Simulation summary

BaCu2Si (Pmmn) | mBEEF | calculated band gap: 0.00 eV
SbScSeSTe (Cm) | HSE06+D3(BJ) | calculated band gap: 0.94 eV
Pb2SrHf2O7 (I4/mmm) | rev-vdW-DF2 | calculated band gap: 2.58 eV
TaNi2Ga (P4/mmm) | PBEsol+DMFT | calculated band gap: 0.00 eV
Sn4PbSi3 (R3m) | HISS | calculated band gap: 0.00 eV
MgHf3C (Pm-3m) | PBEsol | calculated band gap: 0.00 eV
KLaS2 (R-3m), +3% strain along [1-100], no Poisson relaxation | HSE06 | calculated band gap: 3.54 eV [observed: KLaS2 (R-3m): band gap 3.82 eV (doped, band edge in photoluminescence excitation)]
Rb2MnCl4 (I4/mmm) | PBEsol+DMFT | calculated band gap: 4.67 eV
Rb2AgAuTe2 (P-6m2), using the K2AgAuTe2 cell parameters | optB88-vdW | calculated band gap: 0.00 eV
In2SnTe2S3 (P1) | r²SCAN | calculated band gap: 1.13 eV
Cr4N (Cmmm), at 7.5 GPa | HSE06 | calculated band gap: 0.00 eV
Ca6HfSe7S (I4mm) | r²SCAN | calculated band gap: 2.29 eV